Simulation summary

MnFe3Pd2Pt2 [P4mm, tetragonal], -2.4% uniaxial strain along [001] by PBE => mean transverse strain 0.957 %
normal spinel CuGa2O4 by LDA (remark: not the ground state) => magnetic moment 0.00 μB/atom
Pb6SnTe7 [R-3] by PBE (remark: doubtful) => hole mass (harmonic mean over directions) 0.086 m_e
LuScSi2O7 [C2/c, monoclinic], C2 order with 33% unlike pairs by r2SCAN (remark: doubtful: a label or description may not fit the structure that was computed) => energy relative to the C2 order with 100% unlike pairs 9.707 meV/atom
FeNiSbI [P3m1, trigonal] by LAK => density of states within about 0.2 eV of the Fermi level 0.773 states/eV per atom, mean Fermi velocity 3.081 10⁵ m/s, spin polarisation near the Fermi level -34.28 %, largest spin moment on one atom 2.604 μB
Cu2RhPt [P3m1, trigonal] by PBEsol => magnetic moment 0.10 μB/atom
Ni3Ag3Sn2 [P-4m2] by PET-OMat-S (machine-learned potential) (remark: without LO-TO splitting) => highest zone-center phonon 196 cm-1
cubic spinel CdIn2O4, +0.8% biaxial strain in the (001) plane by SevenNet-l3i5 (machine-learned potential) => volume 14.6 Å³/atom [measured: unstrained CdIn2O4 (Fd-3m): volume = 13.75 Å³/atom (diffraction)]
Mg3Zn5Te8 [Pm] by PET-MAD-S 1.6 (machine-learned potential) => elastic Debye temperature 207.7 K
ZnRuAs2 [R3m, rhombohedral] by MACE-MPA-0 (machine-learned potential) => elastic constant C44 9.14 GPa, Poisson's ratio (Hill average) 0.446, longitudinal speed of sound in a polycrystal 3.499 km/s, transverse speed of sound in a polycrystal 1.095 km/s, elastic Debye temperature 132.5 K
Mg2TlAl [F-43m, cubic] by r2SCAN => lattice constant a 7.097 Å, density 5.202 g/cm³, mean distance to the nearest neighbour 3.073 Å
YC6 [P63/mmc, hexagonal] by MACE-MPA-0 (machine-learned potential) => lowest optical phonon at the zone centre (negative if imaginary) 62.16 cm⁻¹